Calculated properties

r2SCAN0 gives Ca$_{2}$K$_{3}$SbO$_{6}$ (C2/m, #12) (remark: without LO-TO splitting) a highest optical phonon frequency at Γ of 606 1/cm.
r2SCAN+U, with HSE06's ε∞ predicts that rhombohedral BFO (R3c, #161) has a highest zone-centre vibrational frequency including the LO shift of 654 1/cm and a refractive index for light polarised along the slowest principal axis of 2.56.
Boltzmann equation in r2SCAN gives the lanthanum holmium sulfide LaHo$_{3}$S$_{6}$ (P2$_{1}$/m, #11) a fraction of the phonon thermal conductivity carried by interband tunneling at 300 K (r2SCAN BTE) of 6.09 %, a κ$_{L}$ anisotropy (max/min) at 300 K from the r²SCAN phonon BTE of 1.67, a r2SCAN BTE phonon thermal conductivity κ$_{ph}$ in the direction of poorest heat conduction at 300 K of 2.57 W m-1 K-1, a mean fractional phonon linewidth at T = 300 K from r²SCAN Boltzmann transport calculations of 1.72 %, an average lattice thermal conductivity at 300 K from the Boltzmann transport equation with r2SCAN of 3.46 W m-1 K-1 and a direction-averaged κ$_{L}$ (r2SCAN, 300 K, 20 nm grains) of 1.44 W m-1 K-1.
HSE06 gives α-Zn$_{2}$BaAs$_{2}$ a computed bandgap energy of 0.8 eV. Measurements on Zn2BaAs2 (tetragonal ThCr2Si2-type (beta), I4/mmm) find a band gap of 0.23 eV (ceramic, four-probe dc conductivity).
r2SCAN+U predicts that copper aluminate (I4$_{1}$/amd, #141) has a density of 4.61 g/cm^3 and an E$_{hull}$ (compound itself excluded from the hull) of 42 meV per atom. Experimentally, CuAl2O4 (spinel, Fd-3m) has a density of 4.625 g/cm³ (X-ray density).
r2SCAN+U predicts that the magnesium vanadium oxide MgV$_{5}$O$_{12}$ (P1, #1) has a thermal-conductivity-weighted median phonon mean free path Λ$_{50}$ at 300 K (Boltzmann transport, r2SCAN with Hubbard U) of 9.5 nm and a four-phonon contribution to the total scattering rate of heat-carrying phonons at 300 K (BTE, r2SCAN+U) of 27.4 %.
r2SCAN gives the CuHfGeAs(110) surface (P4/nmm, #129) a surface energy γ of 1.4 J/m^2.
Meep, on r2SCAN gives the titanium indium oxide Ti$_{3}$InO (Cmcm, #63) an extinction ratio of the wire-grid polariser at a wavelength of 248 nm of 26.5 dB and a WGP transmittance at 248 nm of 45 %.
HSE06 gives the rubidium cadmium oxide Rb$_{2}$CdO$_{2}$ (Pbcn, #60) a computed minimum direct band gap of 2.76 eV and a computed band gap with SOC of 2.75 eV.
r2SCAN predicts that cubic diamond (carbon) has a V/N of 6 Å³ per atom. Experimentally, it has a volume of 5.67 Å³/atom (313 K, diffraction).
r2SCAN+rVV10 gives the gold titanium telluride Au$_{3}$TiTe$_{4}$ (P$\bar{4}$3m, #215) a computed bandgap energy of 0.0 eV.
Meep, on r2SCAN predicts that VAs$_{6}$O$_{12}$ (R$\bar{3}$, #148) has an extinction ratio of the wire-grid polariser at a wavelength of 365 nm of 10.4 dB and a WGP transmittance at 365 nm of 69 %.